* RuPt2PdSi4 (Pm): LDA density of states within about 0.2 eV of the Fermi level 0.290 states/eV per atom
* CaGe3Te4 (Pm): HSE06 calculated band gap 0.78 eV
* Ba2MnO3 (P-3m1): optB86b-vdW net magnetic moment 0.83 μB per atom
* SrIn2As2 (R-3m), at the lattice parameters of SrAl2As2: r2SCAN mean distance to the nearest neighbour 2.688 Å, mean distance from the In site to its 4 nearest neighbours 2.624 Å
* La4SnSbTe2 (P2/m): HSE06 elastic Debye temperature 225.6 K
* Mo3Zn (Pm-3n): PBEsol density of states within about 0.2 eV of the Fermi level 0.656 states/eV per atom, shear modulus (Hill average) 112.5 GPa, Young's modulus (Hill average) 292.6 GPa, elastic constant C11 446.0 GPa, elastic constant C12 143.8 GPa, elastic constant C44 92.22 GPa
* Ni6AgAl2 (Fmmm): HSE12s density of states within about 0.2 eV of the Fermi level 0.445 states/eV per atom
* Y2PdMn3Al4 (P-4m2): PET-OMat-S (machine-learned potential) (remark: doubtful: it relaxed to a cell whose proportions differ from the given one's by over 8%) bulk modulus 64 GPa
* Ge4STe3 (R3m): SevenNet-0 (machine-learned potential) lowest optical phonon at the zone centre (negative if imaginary) 31.06 cm⁻¹
* Li2TlGaSe4 (I-42m): HSE06 calculated smallest direct gap 1.591 eV, hole mass (harmonic mean over directions) 0.423 m_e
* antimony telluride (R-3m), +1.5% biaxial strain parallel to (10-10): rev-vdW-DF2 volume 32.4 Å³ per atom
* InAl5As5Sb (Cm): MACE-MPA-0 (machine-learned potential) lowest optical phonon at the zone centre (negative if imaginary) 54.55 cm⁻¹
* LaYAl2 (Fm-3m): r2SCAN (remark: doubtful: it includes the strain energy of another functional's geometry) energy relative to the P4/mmm structure 13.52 meV/atom
* calcium pyrotantalate (Fd-3m), -0.5% strain applied along the [110] axis: r2SCAN volume 12.9 Å³ per atom [measured: unstrained Ca2Ta2O7 (Fd-3m): volume = 12.67 Å³/atom (diffraction)]
* Cr4AgZnTe8 (F-43m): PBEsol density of states within about 0.4 eV of the Fermi level 0.293 states/eV per atom, spin polarisation near the Fermi level 43.68 %, shear modulus (Hill average) 18.19 GPa, Young's modulus (Hill average) 49.66 GPa, elastic constant C11 84.81 GPa, elastic constant C12 49.73 GPa
* C8H6BrN3O2 (P-1), under biaxial strain of +2.4% in the (001) plane, other dimensions fixed: r²SCAN+rVV10 hole mass (harmonic mean over directions) 2.590 m_e, energy relative to the unstrained cell 1.252 meV/atom, mean in-plane stress, positive in tension 0.717 GPa
* gold difluoride (Cmce): rVV10 shear modulus (Hill average) 10.78 GPa, Young's modulus (Hill average) 29.89 GPa, Poisson's ratio (Hill average) 0.386
* C14H8Te2 (P21/c): DD-r²SCANH calculated band gap 3.58 eV
* C2F6Se (P2_1/m), at 3 GPa: B3LYP calculated smallest direct gap 4.625 eV
* K2Ge2Br4ICl (Pm): r2SCAN density 3.357 g/cm³, mean distance to the nearest neighbour 2.647 Å, lattice constant a 6.127 Å, lattice constant b 7.414 Å, lattice constant c 8.048 Å, β of the conventional cell 107.4 °
* NiPtSn8 (C222): HSE06 density of states within about 0.2 eV of the Fermi level 0.302 states/eV per atom
* Ti2V2Cu3 (P3m1): HSE06 volume 13.5 Å³ per atom
* Mg2InVO6 (R3): SevenNet-l3i5 (machine-learned potential) bulk modulus 137 GPa
* Y2Zr2S7 (C2/m): PBEsol hole mass (harmonic mean over directions) 0.638 m_e
* TaPd (P4/nmm), -1% strain applied along the [100] axis: LDA density of states within about 0.2 eV of the Fermi level 0.569 states/eV per atom, mean Fermi velocity 4.445 10⁵ m/s, energy relative to the unstrained cell 0.529 meV/atom, uniaxial stress, positive in tension -0.930 GPa
* CuGe4Se3Te2 (I4mm): MACE-MPA-0 (machine-learned potential) (remark: without LO-TO splitting) highest zone-center phonon frequency 200 cm⁻¹
* ZnPtF6 (P-31c): DD-r²SCANH calculated band gap 6.44 eV
* magnesium orthotitanate (P-3m1), at the lattice parameters of Mg2SiO4: SCAN calculated band gap 5.06 eV
* Cd2TeCl2 (P-3m1): r²SCAN+D3(BJ) bulk modulus 32 GPa
* Ni8AgAu3 (P-6m2), at the lattice parameters of Ni8AgIn3: HLE17 density of states within about 0.4 eV of the Fermi level 1.356 states/eV per atom, spin polarisation near the Fermi level -73.38 %, largest spin moment on one atom 0.500 μB
* C3H6CrN2O6 (P2_1/m), at 2 GPa: rVV10 lowest optical phonon at the zone centre (negative if imaginary) 24.75 cm⁻¹
* VTa8 (I4/mmm), at the lattice parameters of VMo8: r2SCAN calculated band gap 0.00 eV